Within r²SCAN, NiAs-type molybdenum mononitride (+1.5% strain along [1-100], no Poisson relaxation) is found to have a density of states N(E) averaged over approximately EF ± 0.2 eV of 0.450 states/eV per atom and an average electron speed at the Fermi level of 7.186 10⁵ m/s. Within revPBE+SOC, SrCd4La in F-43m, no. 216 is found to have a density of states N(E) averaged over approximately EF ± 0.2 eV of 0.544 states/eV per atom. A sheet of InAsS4 (+2% biaxial strain in its plane) was studied in GGA-PBE (remark: doubtful: the average over energy may be far from the value at the Fermi level itself, and can even change the other way), where its density of states N(E) averaged over approximately EF ± 0.2 eV equals 0.394 states/eV per atom. HfTaNbN3 in Imm2, no. 44 (16 GPa) was studied in GGA-PBE, where its density of states N(E) averaged over approximately EF ± 0.2 eV equals 0.322 states/eV per atom. SrSi (strontium monosilicide) in Pnma, no. 62 was studied in r²SCAN, where its density of states N(E) averaged over approximately EF ± 0.2 eV equals 0.238 states/eV per atom. Within GGA-PBE, IrPd3Si4 in Pm, no. 6 is found to have a density of states N(E) averaged over approximately EF ± 0.2 eV of 0.238 states/eV per atom. Within r2SCAN+D4, LaSbTe4 in P-6m2, no. 187 is found to have a density of states N(E) averaged over approximately EF ± 0.2 eV of 0.617 states/eV per atom. Cu2AuAl in Fm-3m, no. 225 was studied in GGA-PBEsol, where its density of states N(E) averaged over approximately EF ± 0.2 eV equals 0.258 states/eV per atom and its average electron speed at the Fermi level equals 12.47 10⁵ m/s. Within GGA-PBE, Pt2Ni2GeSi3 in Pm (+1% uniaxial strain along [100]) is found to have a density of states N(E) averaged over approximately EF ± 0.2 eV of 0.273 states/eV per atom, a strain energy of 0.805 meV/atom and a tension-positive uniaxial stress of 1.761 GPa. body-centered cubic titanium (1.5 GPa) was studied in GGA-PBE, where its density of states N(E) averaged over approximately EF ± 0.2 eV equals 2.257 states/eV per atom and its average electron speed at the Fermi level equals 3.011 10⁵ m/s. Within GGA-PBEsol, CoCrGe2 in P21, no. 4 ([001] axis strained uniaxially by -3%) is found to have a density of states N(E) averaged over approximately EF ± 0.2 eV of 0.782 states/eV per atom, a spin polarization near the Fermi level of -12.72 % and a largest atomic spin magnetic moment of 0.732 Bohr magnetons. ordered W0.5Mo0.5N in P3m1, no. 156 (-2.4% (0001) biaxial strain, out-of-plane dimension fixed) was studied in LDA, where its density of states N(E) averaged over approximately EF ± 0.2 eV equals 0.343 states/eV per atom. Within LDA, NiPt in R-3m, no. 166 (lattice fixed to that of NiCu) is found to have a density of states N(E) averaged over approximately EF ± 0.2 eV of 1.499 states/eV per atom, an average electron speed at the Fermi level of 3.568 10⁵ m/s, a spin polarization near the Fermi level of -24.17 % and a largest atomic spin magnetic moment of 0.338 Bohr magnetons. Measurements on unstrained Ni0.5Pt0.5 (alloy, Fm-3m) find an ordered moment of 0.28 μB (for Ni, magnetic diffuse neutron scattering). TiNbMo2 in P2/m, no. 10 was studied in GGA-PBEsol, where its density of states N(E) averaged over approximately EF ± 0.2 eV equals 1.135 states/eV per atom and its average electron speed at the Fermi level equals 3.896 10⁵ m/s. Within GGA-PBEsol, CuIn in R-3m, no. 166 (15 GPa) is found to have a density of states N(E) averaged over approximately EF ± 0.2 eV of 0.331 states/eV per atom and an average electron speed at the Fermi level of 11.60 10⁵ m/s. CoNi3Ge4 in Pm, no. 6 ([001] axis strained uniaxially by -1%) was studied in LDA, where its density of states N(E) averaged over approximately EF ± 0.2 eV equals 0.335 states/eV per atom. Within GGA-PBEsol, ordered Hf0.75Ti0.25Si in Cmmm, no. 65 is found to have a density of states N(E) averaged over approximately EF ± 0.2 eV of 0.275 states/eV per atom. ordered Hf0.5Ti0.5Si in Cmmm, no. 65 (20 GPa) was studied in LDA, where its density of states N(E) averaged over approximately EF ± 0.2 eV equals 0.437 states/eV per atom. PtAu in R-3m, no. 166 was studied in rSCAN, where its density of states N(E) averaged over approximately EF ± 0.2 eV equals 0.530 states/eV per atom and its average electron speed at the Fermi level equals 6.970 10⁵ m/s. CuGe3Te4 in Cmmm, no. 65 (8 GPa) was studied in WC, where its density of states N(E) averaged over approximately EF ± 0.2 eV equals 0.350 states/eV per atom. An atomically thin sheet of TiTaS2Te2 was studied in GGA-PBEsol, where its density of states N(E) averaged over approximately EF ± 0.2 eV equals 0.590 states/eV per atom. Sr2Cu3O5 in Immm, no. 71 (biaxially strained by -1% in the (100) plane) was studied in PBE+D3, where its density of states N(E) averaged over approximately EF ± 0.2 eV equals 0.364 states/eV per atom. Within r2SCAN+D3(BJ), Sn (tin) in Pm-3m, no. 221 (remark: doubtful) is found to have a density of states N(E) averaged over approximately EF ± 0.2 eV of 0.536 states/eV per atom. Within RPBE, CrInF5 in Immm, no. 71 is found to have a density of states N(E) averaged over approximately EF ± 0.2 eV of 0.114 states/eV per atom, a spin polarization near the Fermi level of 100 % and a largest atomic spin magnetic moment of 3.738 Bohr magnetons. Within LDA, W4Ag in I4/mmm, no. 139 is found to have a density of states N(E) averaged over approximately EF ± 0.2 eV of 0.892 states/eV per atom. Within LDA, nickeline (nickel arsenide) (10 GPa) is found to have a density of states N(E) averaged over approximately EF ± 0.2 eV of 0.500 states/eV per atom and an average electron speed at the Fermi level of 6.106 10⁵ m/s. Within GGA-PBE, Zr2TiN3 in P-3m1, no. 164 (biaxially strained by -1.5% in the (0001) plane) is found to have a density of states N(E) averaged over approximately EF ± 0.2 eV of 0.338 states/eV per atom. ordered W0.8Mo0.2C in Cm, no. 8 ([010] axis strained uniaxially by -2%) was studied in r²SCAN, where its density of states N(E) averaged over approximately EF ± 0.2 eV equals 0.145 states/eV per atom, its strain energy equals 8.799 meV/atom and its tension-positive uniaxial stress equals -13.47 GPa. TiMo3N2 in Imm2, no. 44 was studied in r²SCAN, where its density of states N(E) averaged over approximately EF ± 0.2 eV equals 0.364 states/eV per atom. Hf2TiN3 in P-3m1 (+3% biaxial strain in the (0001) plane) was studied in revTPSS, where its density of states N(E) averaged over approximately EF ± 0.2 eV equals 0.357 states/eV per atom. BaFe2HfO6 in P4/mmm, no. 123 was studied in GGA-PBEsol, where its density of states N(E) averaged over approximately EF ± 0.2 eV equals 0.521 states/eV per atom, its spin polarization near the Fermi level equals -50.67 % and its largest atomic spin magnetic moment equals 1.778 Bohr magnetons. Pb2TiNbO6 in P4/mmm, no. 123 (20 GPa) was studied in GGA-PBE, where its density of states N(E) averaged over approximately EF ± 0.2 eV equals 0.234 states/eV per atom.